Calculated properties

* NiCoGeSi (space group Pm, No. 6), -2.4% axial strain in the [100] direction: DFT (PBE) lattice constant a 5.150 Å, lattice constant b 3.371 Å, lattice constant c 5.866 Å, density 7.120 g/cm³, mean distance to the nearest neighbour 2.306 Å, shortest distance from Si to its first shell of neighbours 2.271 Å
* Cd<sub>3</sub>SrO<sub>4</sub> (space group Pm-3m, No. 221): DFT (PBEsol) calculated band gap 0.00 eV
* Nb<sub>6</sub>SiC<sub>2</sub>N<sub>3</sub> (space group Amm2, No. 38): r2SCAN meta-GGA lattice constant a 5.980 Å, lattice constant b 2.984 Å, lattice constant c 16.29 Å, density 7.443 g/cm³, mean distance to the nearest neighbour 2.262 Å, shortest distance from C to its first shell of neighbours 2.219 Å
* Sb<sub>2</sub>O<sub>3</sub> (space group Fdd2, No. 43): GLLB-SC (remark: doubtful) mean electron effective mass 1.26 electron masses
* wurtzite InN, -1.5% axial strain in the [0001] direction: GFN1-xTB (tight binding) (remark: without LO-TO splitting) highest zone-center phonon frequency 434 cm⁻¹ [experimental value: InN (F-43m): highest zone-centre phonon = 457 cm⁻¹ (film, Raman scattering)]
* Au<sub>3</sub>Li<sub>2</sub>Cl<sub>6</sub> (space group C2/m, No. 12), at p = 1.5 GPa: DFT (PBE) longest distance from Au to its first shell of neighbours 2.489 Å, change in volume -10.44 %
* ordered W<sub>0.5</sub>Mo<sub>0.5</sub>PF (space group P-6m2, No. 187): PBE+D3(BJ) volume 14.6 Å³ per atom
* TaLuO<sub>4</sub> (space group P-4m2, No. 115): r2SCAN meta-GGA hole mass (harmonic mean over directions) 1.497 m_e
* HfZr2SiO8 (space group C222): SevenNet-0 (machine-learned potential) formation energy -3.13 eV per atom
* MgZnSe2 (space group R-3m): DFT-LDA (remark: doubtful: the cell is unstable against strain in DFT) bulk modulus 79 GPa
* TaPdGe (space group P4/nmm), on the lattice of VPdGe: r2SCAN meta-GGA calculated band gap 0.00 eV
* Rh<sub>4</sub>MgO<sub>8</sub> (space group R3m, No. 160): DFT (PBEsol) density 6.176 g/cm³, mean distance to the nearest neighbour 1.975 Å, lattice constant a 6.036 Å, lattice constant c 14.42 Å, mean distance from the Rh site to its first shell of neighbours 2.001 Å
* LaBiSc2O6 (space group I-42m): MACE-MPA-0 (machine-learned potential) (remark: without LO-TO splitting) highest zone-center phonon frequency 718 cm⁻¹
* trigonal Se (space group P3221): DFT (PBE) lowest optical phonon at the zone centre (negative if imaginary) 89.26 cm⁻¹
* low quartz (SiO<sub>2</sub>), +2% isotropic strain within the (0001) plane: PET-OMAD-S+D3(BJ) (machine-learned potential) lowest optical phonon at the zone centre (negative if imaginary) 122.4 cm⁻¹
* NaPF6 (space group Fm-3m): DFT (PBEsol) (remark: doubtful) lowest optical phonon at the zone centre (negative if imaginary) -45.56 cm⁻¹
* ordered In<sub>1.5</sub>Al<sub>0.5</sub>O<sub>3</sub> (space group R3, No. 146): DFT (PBE) lowest optical phonon at the zone centre (negative if imaginary) 127.5 cm⁻¹, mean electronic relative permittivity 4.663, long-wavelength refractive index (mean over directions) 2.159
* Mn2ZnAl (space group P4/mmm), +1.6% uniaxial strain along [001], other dimensions held: DFT (PBE) density of states within about 0.2 eV of the Fermi level 0.692 states/eV per atom, mean Fermi velocity 3.725 10⁵ m/s, spin polarisation near the Fermi level -46.92 %, largest spin moment on one atom 2.580 μB
* VHf<sub>4</sub>C<sub>5</sub> (space group R-3m, No. 166): DFT (PBEsol) density of states within about 0.2 eV of the Fermi level 0.286 states/eV per atom
* ordered Rb<sub>3</sub>Ga<sub>0.5</sub>Al<sub>0.5</sub>O<sub>3</sub> (space group Cm, No. 8), -2.4% isotropic strain within the (001) plane: HSE06@PBE calculated band gap 4.09 eV
* CeO<sub>2</sub> (space group P4<sub>2</sub>/mnm, No. 136): DFT (PBEsol) energy relative to the fluorite structure 177.1 meV/atom
* MnCa<sub>2</sub>F<sub>6</sub> (space group Cmce, No. 64): PBE+U net magnetic moment 0.00 μB per atom
* ordered Cd<sub>0.5</sub>Zn<sub>0.5</sub>Te (space group P-4m2, No. 115), -1.6% axial strain in the [001] direction: PET-MAD-S 1.6 (machine-learned potential) volume 31.6 Å³ per atom
* spinel Al<sub>2</sub>CdS<sub>4</sub>: DFT (PBEsol) volume 19.2 Å³ per atom [experimental value: Al2CdS4 (I-4): volume = 22.82 Å³/atom (diffraction)]
* MnHgS<sub>2</sub> (space group R3m, No. 160): DFT (PBEsol) (remark: not the ground state) largest spin moment on one atom 4.260 μB
* CsSb (space group F-43m, No. 216): DFT-LDA formation energy 0.75 eV per atom
* HfPtSn (space group F-43m): r2SCAN meta-GGA hole mass (harmonic mean over directions) 0.380 m_e
* AlIr<sub>2</sub>Ti (space group P4/mmm, No. 123), fixed TiCo<sub>2</sub>Al cell: DFT (PBE) density of states within about 0.2 eV of the Fermi level 0.808 states/eV per atom, mean Fermi velocity 3.149 10⁵ m/s, elastic constant C11 599.1 GPa, elastic constant C12 244.0 GPa, elastic constant C13 445.9 GPa, elastic constant C33 369.6 GPa
* CdMnSe2 (space group R-3m): MACE-MPA-0 (machine-learned potential) elastic constant C44 25.27 GPa
* Pd<sub>3</sub>Ru<sub>2</sub>Si<sub>10</sub> (space group I4/mmm, No. 139): PET-OMat-S (machine-learned potential) (remark: without LO-TO splitting) highest zone-center phonon frequency 327 cm⁻¹
* ordered Zr<sub>0.5</sub>Hf<sub>0.5</sub>C (space group P4/mmm, No. 123), fixed ZrTiC<sub>2</sub> cell: DFT (PBE) elastic constant C33 701.9 GPa, elastic constant C44 174.0 GPa, Poisson's ratio (Hill average) 0.235, longitudinal speed of sound in a polycrystal 7.595 km/s, transverse speed of sound in a polycrystal 4.469 km/s, elastic Debye temperature 648.9 K
* WReS4 (space group R3m), at 1.5 GPa: DFT (PBE) density of states within about 0.2 eV of the Fermi level 0.613 states/eV per atom